Computed values

B1 ZrN by DFT-PBEsol → elastic constant C44 121.0 GPa, VRH Poisson's ratio 0.253, polycrystalline P-wave velocity 8.078 km s⁻¹, aggregate shear-wave velocity V_S 4.644 km s⁻¹, θ_D from elastic constants 674.3 K [measured: C44 = 138 GPa (rock salt), Poisson's ratio = 0.25, Debye temperature = 515 K (calorimetric, heat capacity)]
ZB InP by DFT-PBE → average volume per atom 26.3 Å³ per atom [measured: volume = 25.27 Å³/atom (diffraction)]
bcc Nb by DFT-PBEsol → average volume per atom 17.5 Å³ per atom [measured: volume = 17.98 Å³/atom (diffraction)]
ZnO in F-43m, -1.5% uniaxial strain along [111] by SCAN → average volume per atom 11.7 Å³ per atom [measured: unstrained ZnO (P63mc): volume = 11.90 Å³/atom (298 K, diffraction)]
AgZnPS4 in I-4 by DFT-PBEsol → electron band mass 0.36 m_e
CaPb3 in Pm-3m, on the lattice of LaPb3 by DFT (LDA) (remark: doubtful) → average v_F 5.240 10⁵ m/s
AlWCO in P3m1 by DFT-PBEsol (remark: without LO-TO splitting) → ω_max(Γ) 856 cm⁻¹
3C-SiC in F-43m, pressure: 8 GPa by DFT-r2SCAN → average volume per atom 10.0 Å³ per atom [measured: SiC (F-43m) at ambient pressure: volume = 10.35 Å³/atom (diffraction)]
wurtzite ZnS in P63mc by DFT-PBEsol → average volume per atom 19.2 Å³ per atom [measured: volume = 19.81 Å³/atom (diffraction)]
Nowotny–Juza LiZnN by HSE06@PBE → calculated minimum direct band gap 1.935 eV [measured: band gap = 1.98 eV (photoacoustic spectroscopy)]
WTaAl2 in P4/mmm, using the TiTaAl2 cell parameters by DFT-PBE (remark: without LO-TO splitting) → ω_max(Γ) 309 cm⁻¹
rock-salt LaS in Fm-3m by DFT-PBEsol → bulk modulus K 91 GPa [measured: bulk modulus = 89 GPa]
BN in F-43m, +1% biaxial strain in the (111) plane by non-SCC DFTB (tight binding) → electron band mass 0.53 m_e
zinc-blende CdTe in F-43m, pressure: 3 GPa by DFT-PBEsol → directional harmonic mean hole mass ⟨1/m_h*⟩⁻¹ 0.155 m_e, Hill shear modulus 12.64 GPa, Hill-averaged Young's modulus 35.25 GPa, elastic constant C11 65.12 GPa, elastic constant C12 50.62 GPa [measured: CdTe (F-43m): Young's modulus = 38.1 GPa (literature aggregate value); CdTe (F-43m) at ambient pressure: shear modulus = 14.2 GPa; CdTe (cubic, F-43m) at ambient pressure: C11 = 53.5 GPa; CdTe (zincblende, F-43m) at ambient pressure: hole mass = 0.66 m_e, C12 = 38.4 GPa (77 K)]
Ca3NSb in Pm-3m by GW (G0W0@LDA) → calculated E_gap 0.91 eV
D022-TiGa3 in I4/mmm by rev-vdW-DF2 → density of states within about 0.2 eV of the Fermi energy 0.368 states/eV per atom, average v_F 5.456 10⁵ m/s